- VO(PO4) in P4/nmm: r2SCAN meta-GGA magnetic moment 0.0 Bohr magnetons per atom
- crystal of InAs with zinc doping of 10^18.6 per cm³, thermally annealed at 375 °C following 400 °C growth at anion share 0.5 under hydrogen at 10^−2.5 bar: VASP (PBEsol) log10 p (cm^-3) 18.68, log₁₀ of the solubility C_sol in cm⁻³ 20.11, supersaturation (μ − μ_sat) -0.392 eV
- CdI2-type MgCl2: r2SCAN+rVV10 average volume per atom 22 Å³ per atom; vs observed: volume = 22.68 Å³/atom (diffraction)
- TlHfF7 in P4_2nm: r2SCAN meta-GGA magnetic moment 0.0 Bohr magnetons per atom
- K3NaMo2O8 in C2/c: DD-r2SCANH with spin-orbit coupling calculated energy gap 8.2 eV
- VO3 (threefold site) adjacent to Sn in HfO2 with Δμ(O) = −3.9 eV: HSE06 hybrid DFT thermal ionization energy of the first trapped electron 2.30 eV, E_relax for the first trapped electron 1.68 eV, effective U -0.621 eV, binding energy (BE) 0.417 eV
- Te–Sn defect in Si (thickness 4 µm, doping 6.2e14 cm⁻³): PBE plus HSE06's difference at one k-point, with HSE06 band edges Et − Ev of the first level 0.672 eV, last defect level's depth below Ec 0.193 eV
- SnIBr in Pnma: r2SCAN meta-GGA magnetic moment 0.0 Bohr magnetons per atom
- CaThSi3 in Cmcm: r2SCAN+rVV10 average volume per atom 21 Å³ per atom
- Ta3BS in Cmcm, (010) face: r2SCAN+rVV10 γ_surf 0.3 J/m^2
- ZnTeO4 in P2_1/c: HSE06 hybrid DFT calculated energy gap 2.5 eV
- Mg in Al at 245 °C: PBEsol barriers and modes in the five-frequency model log₁₀ D_solute (cm²/s) -14.42
- HeNb10Ge6 in P-31m, no spin: r2SCAN meta-GGA average volume per atom 16 Å³ per atom
- Si, doped with 10^18.9 cm⁻³ B, grown at 1050 °C: VASP (PBEsol) log10 p (cm^-3) 18.90, acceptor energy level 0.0263 eV, supersaturation (μ − μ_sat) -0.322 eV
- SrAgSF in P4/nmm, (111) surface: r2SCAN meta-GGA γ_surf 0.7 J/m^2
- SnS, doped with 10^19.43 cm⁻³ Na and 10^19.4 cm⁻³ Pb, grown at 300 °C with anion share 1: our DFT code (r2SCAN) (remark: an upper limit) log10(compensating charge concentration [cm^-3]) 12
- MoN2 in P-6m2, (10-10) face: r2SCAN+rVV10 (remark: may be polar) γ_surf 3.1 J/m^2
- Dy2NiSi2 in Immm: r2SCAN meta-GGA formation energy per atom -0.8 eV atom⁻¹
- ZrTiTe6 in Pm: r2SCAN+rVV10 magnetic moment 0.0 Bohr magnetons per atom
- BCl3 at 150 °C: B3LYP-D3(BJ) saddle energies with OrbMol vibrations in transition-state theory decimal logarithm of the selectivity in favour of oxide -4.83
- LaRe4Al8 in I4/mmm, H_i: DFT (PBE) binding energy Eb of one inserted H atom 0.26 eV, volume occupied by a single inserted H atom 1.1 Å³, difference in total cell magnetic moment (with minus without one interstitial H atom) 0.00 Bohr magnetons
- BaIr2B2H in I4mm: r2SCAN meta-GGA formation energy per atom -0.6 eV atom⁻¹
- LiZnGa9TeO18 in P3: r2SCAN meta-GGA calculated energy gap 2.5 eV
- BaSeS in P-1, (101) face: r2SCAN+rVV10 γ_surf 0.4 J/m^2